{"compound": "MgCaSr2Cl8", "space_group": "#65", "method": "PBEsol", "average electron effective mass [m₀]": 0.52}
{"compound": "TiSb4", "space_group": "#72", "method": "r2SCAN+D3(BJ)", "ρ [g/cm^3]": 7.203, "nearest-neighbor distance averaged over all atoms [Å]": 2.850, "a [Å]": 6.837, "b-axis lattice constant [Å]": 12.60, "length of lattice vector c [Å]": 5.727, "mean bond length between the Sb site and its 2 nearest neighbours [Å]": 2.859}
{"compound": "C7H8Te", "space_group": "P21", "method": "optB86b-vdW", "theoretical E_g [eV]": 2.5}
{"compound": "gamma-Ti3O5", "space_group": "#15", "method": "r²SCAN", "density of electronic states g(E) within roughly 0.4 eV on either side of the Fermi level [states/eV per atom]": 0.680}
{"compound": "Sn5S2SeTe2", "space_group": "I4mm", "system": "on the lattice of Ge5S2SeTe2", "method": "r²SCAN", "reflectivity at 589 nm [%]": 64.93, "refractive index at 589 nm": 4.288, "extinction coefficient k at 589 nm": 4.576, "refractive index at 193 nm": 1.114, "extinction coefficient k at 193 nm": 2.014}
{"compound": "Pt2Pd2Co5", "space_group": "C2/m", "method": "MACE-MPA-0 (machine-learned potential)", "lowest zone-centre optic mode frequency (negative when imaginary) [cm⁻¹]": 90.71}
{"compound": "ZnHgCdTe3", "space_group": "#156", "method": "Stillinger-Weber (force field)", "remark": "without LO-TO splitting", "top zone-centre optical mode [cm⁻¹]": 263}
{"compound": "SnCuAu2", "space_group": "#225", "system": "4 GPa", "method": "PBEsol", "density of electronic states g(E) within roughly 0.2 eV on either side of the Fermi level [states/eV per atom]": 0.261, "Fermi velocity averaged over the Fermi surface [10⁵ m/s]": 9.577}
{"compound": "AlInSc2N4", "space_group": "#8", "method": "r2SCAN+rVV10", "remark": "doubtful: it includes the strain energy of another functional's geometry", "heat of formation [eV atom⁻¹]": -1.4}
{"compound": "Sn6H16O4P2", "space_group": "P-1", "system": "+1.5% biaxial strain in the (100) plane, other dimensions held", "method": "r2SCAN+D3(BJ)", "hole eff. mass (directional harmonic avg.) [m₀]": 1.410, "strain energy E_s [meV atom⁻¹]": 0.642, "mean in-plane stress σ_∥ (positive = tensile) [GPa]": 0.459}
{"compound": "RuMoGe", "space_group": "#187", "method": "MACE-MPA-0 (machine-learned potential)", "V/N [Å3/atom]": 15}
{"compound": "Mn2Pu", "space_group": "#227", "method": "HSE06", "theoretical E_g [eV]": 0.0}
{"compound": "Ca4TeSF4", "space_group": "#65", "system": "under uniaxial strain of +2.4% in the [010] direction, other dimensions fixed", "method": "r²SCAN", "median optical excitation energy [eV]": 6.240, "strain energy E_s [meV atom⁻¹]": 3.267, "applied uniaxial stress (σ > 0 for tension) [GPa]": 2.743}
{"compound": "Al3Ni3Co2", "space_group": "#123", "method": "r²SCAN", "heat of formation [eV atom⁻¹]": -0.3}
{"compound": "ZnK2CdF6", "space_group": "P4/mmm", "system": "at 3 GPa", "method": "PBEsol", "V/N [Å3/atom]": 15}
{"compound": "PtS", "space_group": "#84", "system": "(100) biaxial strain, ε = +2%", "measured": "unstrained PtS (P42/mmc): optical gap 0.8 eV (300 K, direct)", "method": "HSE06", "theoretical E_g [eV]": 1.0}
{"compound": "CsRbNiH4", "space_group": "I-4m2", "method": "PBEsol", "average electron effective mass [m₀]": 0.65}
{"compound": "FeScLa2O6", "space_group": "#187", "method": "SevenNet-0 (machine-learned potential)", "C11 [GPa]": 145.5, "C12 [GPa]": 99.66, "C13 [GPa]": 63.81, "C33 [GPa]": 284.0, "C44 [GPa]": -31.44}
{"compound": "Be2Hg2MgTe5", "space_group": "#44", "method": "r2SCANh", "theoretical minimum direct band gap [eV]": 1.434}
{"compound": "FeNaCs2ClF5", "space_group": "#107", "method": "PBEsol", "heat of formation [eV atom⁻¹]": -2.4}
{"compound": "Al4In2As5Sb", "space_group": "#156", "method": "PET-OMAD-S (machine-learned potential)", "V/N [Å3/atom]": 26}
{"compound": "SnSi5N8", "space_group": "#216", "method": "HSE06", "C44 [GPa]": 279.9, "Poisson's ratio (Hill)": 0.226, "empirical-model Hv [GPa]": 30.14, "polycrystalline longitudinal sound velocity [km/s]": 10.72, "polycrystalline transverse sound velocity [km/s]": 6.375, "Debye temperature derived from elastic moduli [K]": 1012}
{"compound": "Cu3BaO4", "space_group": "#65", "method": "r²SCAN", "theoretical E_g [eV]": 0.0}
{"compound": "CuAgPdO4", "space_group": "#74", "system": "(001) biaxial strain, ε = +1%", "method": "PBEsol", "theoretical E_g [eV]": 0.0}
{"compound": "SiSe2", "space_group": "#164", "measured": "SiSe2 (Ibam): volume 28.25 Å³/atom (diffraction)", "method": "r2SCAN+D3(BJ)", "V/N [Å3/atom]": 21}
{"compound": "Sn2MnIn2S6", "space_group": "#12", "method": "PBEsol", "total magnetic moment per atom [μB per atom]": 0.4}
{"compound": "WNb2VSi4", "space_group": "#47", "system": "12 GPa", "method": "rSCAN", "density of electronic states g(E) within roughly 0.2 eV on either side of the Fermi level [states/eV per atom]": 0.535}
{"compound": "CaSr2Se3", "space_group": "#63", "system": "sheared by +2.25% between the [001] and [010] axes", "method": "HSE06", "nearest-neighbor distance averaged over all atoms [Å]": 3.048, "minimum first-shell coordination distance d_min of Se [Å]": 3.014, "longest Se–neighbour distance in the first coordination sphere [Å]": 3.166}
{"compound": "FeMn2As", "space_group": "#216", "system": "(110) biaxial strain, ε = +2%", "method": "BEEF-vdW", "remark": "doubtful", "density of electronic states g(E) within roughly 0.2 eV on either side of the Fermi level [states/eV per atom]": 0.731, "Fermi velocity averaged over the Fermi surface [10⁵ m/s]": 1.690, "spin polarization near E_F [%]": 97.39, "largest atomic spin magnetic moment [μ_B]": 2.696}
{"compound": "Ga3AuCa", "space_group": "#107", "method": "r²SCAN", "C33 [GPa]": 121.3, "C44 [GPa]": 28.20, "Poisson's ratio (Hill)": 0.331, "polycrystalline longitudinal sound velocity [km/s]": 3.818, "polycrystalline transverse sound velocity [km/s]": 1.921, "Debye temperature derived from elastic moduli [K]": 236.8}
{"compound": "CuCo", "space_group": "#166", "method": "r²SCAN", "remark": "doubtful: it includes the strain energy of another functional's geometry", "heat of formation [eV atom⁻¹]": 0.1}
{"compound": "PbTlBr3", "space_group": "#62", "method": "SevenNet-0 (machine-learned potential)", "heat of formation [eV atom⁻¹]": -1.0}